* CdCrO3(SO4) (P-1): DFT-r2SCAN formation energy from the elements -1.56 eV per atom
* ZrBrCl (Pnma): DFT-PBE formation energy from the elements -1.50 eV per atom
* GdWMoB6 (Pmma): DFT-r2SCAN magnetization M 0.75 Bohr magnetons per atom
* Zr3Al (Pm-3m): DFT-r2SCAN volumetric mass density 5.95 g cm⁻³, ΔE vs. competing phases -11 meV per atom, cohesive energy of the solid 5.47 eV per atom, Fermi-level density of states 0.68 per eV per atom [experiment: density = 5.971 g/cm³ (X-ray density)]
* Rb2KFeF6 (P21/c): r²SCAN+U volume 17.4 Å3/atom [experiment: Rb2KFeF6 (Fm-3m): volume = 17.44 Å³/atom (293 K, diffraction)]
* K3NaAlH6 (P-3m1): DFT-HSE06 calculated minimum direct energy gap 0.79 eV
* YNi2Zn (Pmma): DFT-r2SCAN formation energy from the elements -0.40 eV per atom
* Ir5Sn7 (I4mm): DFT-r2SCAN magnetization M 0.00 Bohr magnetons per atom